First-principles data

DFT-PBEsol run on K2NiF4-type Ca2SiO4 in I4/mmm, +1% biaxial strain in the (110) plane finished: theoretical band gap = 4.22 eV
revTPSS run on NaLaZr2O6 in P4/mmm finished: electron effective mass = 0.58 m_e
DFT-PBE run on rhombohedral AuCu3O2 in R-3m (remark: without LO-TO splitting) finished: highest zone-center phonon = 610 cm-1
DFT-r2SCAN run on monoclinic Ge2SeTe in Cm, ordering with Cm symmetry, 39% of pairs unlike finished: hole mass (harmonic mean over directions) = 0.279 m_e
WC run on trigonal CuS2Zn in P3m1, +1% equibiaxial strain in (0001) finished: density of states within about 0.2 eV of the Fermi level = 0.468 states/eV per atom, mean Fermi velocity = 3.958 10⁵ m/s
PW91 run on tetragonal O4SiSn in I-4 finished: electron effective mass = 0.62 m_e
DFT-PBE run on tetragonal CGeSnV in P-4m2 finished: density = 5.689 g/cm³, mean distance to the nearest neighbour = 2.242 Å, lattice constant a = 3.333 Å, lattice constant c = 13.36 Å, mean distance from the V site to its 2 nearest neighbours = 1.955 Å
PET-MAD-S 1.6 (machine-learned potential) run on orthorhombic copper diselenide in Pnnm, -1.6% equibiaxial strain in (001) finished: energy relative to the unstrained cell = 3.890 meV/atom, mean in-plane stress, positive in tension = -2.028 GPa
revPBE+D3 run on orthorhombic In3PSb2 in Imm2, under uniaxial strain of -0.75% in the [100] direction finished: energy relative to the unstrained cell = 0.359 meV/atom, uniaxial stress, positive in tension = -0.478 GPa
SevenNet-0+D3(BJ) (machine-learned potential) run on monoclinic Al2As2GaP in Cm, -2.25% equibiaxial strain in (001) finished: energy relative to the unstrained cell = 8.085 meV/atom, mean in-plane stress, positive in tension = -2.606 GPa
DFT (LDA) run on cubic indium trifluoride in Pm-3m, -3% equibiaxial strain in (110) (remark: doubtful) finished: hole mass (harmonic mean over directions) = 2.033 m_e
DFT-PBEsol run on rhombohedral AlAsGaSb in R3m finished: elastic constant C13 = 30.85 GPa, elastic constant C33 = 121.0 GPa, elastic constant C44 = 30.15 GPa
PET-OMat-S (machine-learned potential) run on Lu2GaP3 in P-6m2 (remark: doubtful: the cell is unstable against strain in DFT) finished: elastic constant C11 = 133.7 GPa, elastic constant C12 = 49.13 GPa, elastic constant C13 = 42.35 GPa, elastic constant C33 = 175.5 GPa, elastic constant C44 = -3208 GPa
DFT-r2SCAN run on monoclinic Mo3N4Nb in P2/m, under uniaxial strain of -1.5% in the [001] direction finished: density of states within about 0.2 eV of the Fermi level = 0.459 states/eV per atom, energy relative to the unstrained cell = 5.075 meV/atom, uniaxial stress, positive in tension = -10.64 GPa
SevenNet-0 (machine-learned potential) run on monoclinic Cd4HgS6Zn in Cm finished: formation energy = -0.57 eV/atom
PET-MAD-S 1.6 (machine-learned potential) run on monoclinic Ge2S5Sb2 in Cm finished: volume = 25.0 Å³/atom
DFT-PBEsol run on rhombohedral B13C2 in R-3m, +1.5% equibiaxial strain in (10-10) finished: density of states within about 0.4 eV of the Fermi level = 0.212 states/eV per atom
PET-OMat-S (machine-learned potential) run on rhombohedral BCWZr in R3m finished: volume = 12.0 Å³/atom
DFT-PBEsol run on cubic manganese nickel nitride in Pm-3m finished: volume = 10.4 Å³/atom [lab value: volume = 11.74 Å³/atom (diffraction)]
PET-OMAD-S (machine-learned potential) run on trigonal lanthanum yttrium sulfide in P3m1 finished: bulk modulus = 64 GPa
DFT-PBE run on triclinic CaGe2O5, under uniaxial strain of +3% in the [010] direction finished: energy relative to the unstrained cell = 4.640 meV/atom, uniaxial stress, positive in tension = 4.501 GPa
DFT-PBE run on tetragonal AsIn2P in P-4m2 finished: formation energy = -0.23 eV/atom
DFT-PBE run on monoclinic As2Cu2S3Se2Te in Cm finished: density = 4.222 g/cm³, mean distance to the nearest neighbour = 2.350 Å, lattice constant a = 10.27 Å, lattice constant b = 7.598 Å, lattice constant c = 8.195 Å, β of the conventional cell = 125.9 °
MACE-MPA-0 (machine-learned potential) run on Al2O3 in P-3m1 finished: lowest optical phonon at the zone centre (negative if imaginary) = 106.0 cm⁻¹
PET-OMat-S+D3(BJ) (machine-learned potential) run on hexagonal C2GaNb in P63mc finished: shear modulus (Hill average) = 49.63 GPa, Young's modulus (Hill average) = 134.5 GPa, elastic constant C11 = 247.2 GPa, elastic constant C12 = 138.6 GPa, elastic constant C13 = 95.36 GPa, elastic constant C33 = 247.1 GPa
DFT (LDA) run on trigonal Ge3Sn in P3m1 finished: volume = 25.4 Å³/atom
DFT-PBEsol run on monoclinic GeSi in Cm, under uniaxial strain of +3% in the [100] direction finished: lattice constant a = 11.26 Å, lattice constant b = 3.900 Å, lattice constant c = 12.85 Å, density = 3.556 g/cm³, mean distance to the nearest neighbour = 2.406 Å, shortest distance from Ge to its first shell of neighbours = 2.400 Å
TPSS run on orthorhombic rubidium hydroxide in Cmcm (remark: doubtful: it relaxed to a cell whose proportions differ from the given one's by over 8%) finished: theoretical band gap = 3.21 eV
HSE06@PBE run on triclinic BiF10P in P-1, +3% equibiaxial strain in (010) finished: theoretical band gap = 3.93 eV
optB88-vdW run on WSTe in R3m finished: theoretical band gap = 0.61 eV
DFT-r2SCAN run on Au2CoGaF7 in Imma finished: magnetic moment = 0.27 μB/atom
DFT-PBEsol run on tetragonal Fe6NiPt in P4/mmm finished: lattice constant a = 3.914 Å, density = 10.35 g/cm³, mean distance to the nearest neighbour = 2.468 Å, shortest distance from Ni to its first shell of neighbours = 2.444 Å, longest distance from Ni to its first shell of neighbours = 2.444 Å